Simulation summary

Q: What does GGA-PBE give for orthorhombic GaAlNSb (#25)?
A: The heat of formation is -0.16 eV atom⁻¹.

Task: estimate the MACE-MPA-0 (machine-learned potential) result for MoFe6Co (P-6m2).
Answer: heat of formation 0.14 eV atom⁻¹

Q: What does SevenNet-0 (machine-learned potential) give for monoclinic HfNb₅N₆ (#12)?
A: The heat of formation is -1.16 eV atom⁻¹.

Q: What does SevenNet-0+D3(BJ) (machine-learned potential) give for monoclinic Sn₂PtS₅Se (#8)?
A: The heat of formation is -0.49 eV atom⁻¹.

Q: What does PBE+D3(BJ) give for hexagonal ReSSe (#187)?
A: The heat of formation is -0.25 eV atom⁻¹.

Task: estimate the GGA-PBE result for cubic Fe₅Mo₃ (#229).
Answer: heat of formation 0.17 eV atom⁻¹

Q: What does GGA-PBEsol give for Mg6WTeO12 (R-3)?
A: The heat of formation is -2.43 eV atom⁻¹.

Task: estimate the r²SCAN+rVV10 result for monoclinic copper antimony diselenide (CuSbSe₂) (#11) (remark: doubtful: it includes the strain energy of another functional's geometry).
Answer: heat of formation -0.18 eV atom⁻¹
Experiment gives CuSbSe2 (Pnma) a formation enthalpy of -98.4 kJ/mol (at 298 K, by electromotive force measurements).